r2SCAN+rVV10 gives tetragonal LaPd4Zn2 [I4/mmm, #139] a volume of 17 Å³ per atom.
AM05 predicts that tetragonal BaFeRhP2 [I-4m2, #119] has a volume of 18 Å³ per atom.
r2SCAN+D3(BJ) predicts that rhombohedral Cd4Zn3S6Se [R3m, #160] (under an applied pressure of 1 GPa) has a volume of 23 Å³ per atom.
HSE06 hybrid DFT predicts that trigonal Ti2Si3C5 [P3m1, #156] has a volume of 11 Å³ per atom.
r2SCAN+D3(BJ) predicts that BeCdSe2 [P-4m2] has a volume of 22 Å³ per atom.
r2SCAN meta-GGA predicts that Cd2ZnO3 [Cc] has a volume of 15 Å³ per atom.
r2SCAN+D3(BJ) gives rhombohedral HfS2 (hafnium disulfide) [R-3m, #166] a volume of 23 Å³ per atom.
r2SCAN meta-GGA gives Ca2STe [R3m] a volume of 28 Å³ per atom.
HSE06 hybrid DFT gives CsIF6 [R-3m] a volume of 22 Å³ per atom.
HSE06 hybrid DFT predicts that Be2PN3 [Cmc21] (at 10 GPa) has a volume of 7 Å³ per atom.
r2SCAN meta-GGA predicts that tetragonal Ti5Co [P4/mmm, #123] has a volume of 16 Å³ per atom.
r2SCAN meta-GGA gives rhombohedral ordered Ge0.375Si0.625 [R3m, #160] a volume of 21 Å³ per atom.
r2SCAN+rVV10 gives WNi3MgZn [I4/mmm] a volume of 13 Å³ per atom.
PET-OMAD-S (machine-learned potential) predicts that A15 V3Ge [Pm-3n, #223] has a volume of 13 Å³ per atom. When it is measured, the volume is 13.65 Å³/atom (diffraction).
HSE12 predicts that tetragonal Y3AuCu2 [P4/mmm, #123] has a volume of 22 Å³ per atom.
MS2 gives cubic NbRhPb [F-43m, #216] a volume of 20 Å³ per atom.
AM05 predicts that orthorhombic ordered Cs0.75K0.25H [Cmmm, #65] has a volume of 30 Å³ per atom.
GGA-PBEsol gives hexagonal diamond Si [P63/mmc] (+1.5% biaxial strain in the (0001) plane) a volume of 21 Å³ per atom. Experimentally, unstrained Si (Fd-3m) has a volume of 20.02 Å³/atom (298 K, diffraction).
r2SCAN meta-GGA predicts that tetragonal CaCu3B [P4mm, #99] has a volume of 14 Å³ per atom.
HSE06 hybrid DFT gives tetragonal Nb3Mn2Ag [P4/mmm, #123] a volume of 15 Å³ per atom.
HSE06 hybrid DFT predicts that Sr2CuInO3S [P4/nmm] (+0.8% biaxial strain in the (001) plane) has a volume of 16 Å³ per atom.
GGA-PBEsol predicts that Ba2Ga2Al2Se3S5 [P1] has a volume of 26 Å³ per atom.
SG4 gives YCoGa2 [Cmcm] a volume of 17 Å³ per atom.
GGA-PBEsol predicts that ZnAl4As4S [R3m] (+2.4% biaxial strain in the (0001) plane) has a volume of 23 Å³ per atom.
GGA-PBEsol predicts that CaMg2Ag2 [I4/mmm] (+1% biaxial strain in the (100) plane) has a volume of 23 Å³ per atom.
PET-MAD-S 1.6 (machine-learned potential) gives tetragonal In4AsPBi2 [I-4, #82] (ε_biax = +1.5% in the (001) plane) a volume of 33 Å³ per atom.
GFN1-xTB (tight binding) gives InGa2P3 [P3m1] (+0.8% biaxial strain in the (0001) plane) a volume of 24 Å³ per atom.
WC predicts that AuHg2GaTe4 [I-42m] has a volume of 33 Å³ per atom.
DFT-LDA gives orthorhombic Cs4AuBr3 [Cmmm, #65] a volume of 43 Å³ per atom.
MACE-MPA-0 (machine-learned potential) predicts that Cd3In2GaBi3S3 [Cm] has a volume of 31 Å³ per atom.
BEEF-vdW gives RuMoCN [Amm2] a volume of 10 Å³ per atom.
AM05 predicts that tetragonal HfTiN2S [I4mm, #107] (ε_biax = -1% in the (001) plane) has a volume of 18 Å³ per atom.